Computed values

When K1 Li1 S1 Te4 (#82) is calculated with r2SCAN, the volume is 37 Å³/atom.
We ran HSE06+D3(BJ) on F6 N1 O2 Os1 (#65) (P = 6 GPa) (remark: without LO-TO splitting) and found that its highest zone-center phonon is 2544 cm-1.
When Au1 Br1 C1 O1 (#31) (keeping the CuCOBr lattice) is calculated with r2SCAN+D3(BJ) (remark: without LO-TO splitting), the highest zone-center phonon is 2130 cm-1.
When Zr3Zn intermetallic (#47) is calculated with PBEsol, the density of states within about 0.2 eV of the Fermi level is 0.950 states/eV per atom, the shear modulus (Hill average) is 41.76 GPa, the Young's modulus (Hill average) is 110.1 GPa, the Drude plasma energy (mean over directions) is 4.249 eV, the resistivity times mean free path, ρλ (mean over directions) is 11.26 10⁻¹⁶ Ω m² and the Poisson's ratio (Hill average) is 0.318.
We ran r2SCAN on Co2PdPt5 intermetallic (#139) (-1.2% [001] uniaxial strain) and found that its mean transverse strain is 0.440 %.
When WCr2 intermetallic (#227) is calculated with r2SCAN, the density of states within about 0.2 eV of the Fermi level is 1.358 states/eV per atom.
We ran SCAN+rVV10 on Nb4TeSe (Imma) and found that its formation energy is -0.5 eV/atom.
When K2CuIrH6 (P-3m1) (+1% biaxial strain in the (0001) plane) is calculated with PBEsol (remark: without LO-TO splitting), the highest zone-center phonon is 1952 cm-1.
We ran SevenNet-0 (machine-learned potential) on Ba1 Cd1 O1 Se1 (#186) and found that its bulk modulus is 48 GPa.
When Fe3Co4Ga intermetallic (#123) is calculated with r2SCAN, the magnetic moment is 1.9 μB/atom.
When ZrNi2As2 (P-3m1) is calculated with r2SCAN, the density is 7.416 g/cm³, the mean distance to the nearest neighbour is 2.397 Å, the lattice constant a is 3.929 Å, the lattice constant c is 6.003 Å and the mean distance from the Zr site to its 12 nearest neighbours is 2.908 Å.
We ran HSEsol on ZrAu2Zn intermetallic (#225) and found that its volume is 17 Å³/atom.
When Ge1 Mg2 N4 Si1 (#82) is calculated with r2SCAN+D3(BJ) (remark: without LO-TO splitting), the highest zone-center phonon is 836 cm-1.
We ran HISS on TaMo2 intermetallic (#63) and found that its density of states within about 0.2 eV of the Fermi level is 0.334 states/eV per atom.
We ran PBEsol on In2 P1 Sb1 (#160) and found that its formation energy is -0.1 eV/atom.
We ran r2SCAN on cubic spinel Zn2GeO4 and found that its volume is 10 Å³/atom. As measured, Zn2GeO4 (R-3) has a volume of 13.41 Å³/atom (diffraction).